Calculated properties

We ran MGGAC on YHBrI (space group P6₃mc) (+2% uniaxial strain along [0001], other dimensions held) and found that its theoretical minimum vertical band gap is 4.135 eV. We ran LAK on MgRu₂Ge₂ (space group I4/mmm) and found that its formation energy per atom is -0.23 eV atom⁻¹. We ran r²SCAN on Cd₂AgAlTe₄ (space group I-42m) (remark: without LO-TO splitting) and found that its maximum zone-center phonon frequency (no LO-TO splitting) is 300 1/cm. We ran r²SCAN on rock salt barium oxide (space group Fm-3m) (-1% biaxial strain in the (001) plane) and found that its strain energy is 2.286 meV/atom and its average in-plane stress (tensile positive) is -1.557 GPa. When Zr₂Ge (space group I4/mcm) is calculated with mBEEF, the DOS near EF (about ±0.2 eV) is 0.458 states/eV per atom. We ran PBEsol on La₄N₂O₃ (space group C2/m) and found that its static εr is 30.1. When In₂AsPSe₈ (space group P1) is calculated with LDA (remark: doubtful: the gap is so narrow that the bands may be inverted), the electron band mass is 0.44 m₀. We ran HISS on CaYIr₄ (space group F-43m) and found that its theoretical Eg is 0.00 eV. We ran PET-OMAD-S (machine-learned potential) on Nb2W3 (space group R-3m) and found that its volume is 16.3 Å^3/atom. Experiment gives Li3CeBi2 (P-3m1) a volume of 23.63 Å³/atom (200 K, diffraction). We ran PBEsol on Li3CeBi2 (space group P-3m1) and found that its volume is 23.0 Å^3/atom. We ran r²SCAN on Ca₂SF₂ (space group I4/mmm) and found that its lattice parameter along the a axis is 3.698 Å, its c-axis length is 12.03 Å, its density ρ is 3.032 g cm⁻³, its avg. NN distance rNN is 2.453 Å and its average distance from Ca to its 4 nearest neighbors is 2.293 Å. We ran HSE06 on iron dioxide (space group P4₂nm) and found that its largest local spin magnetic moment μ_spin is 1.878 μB.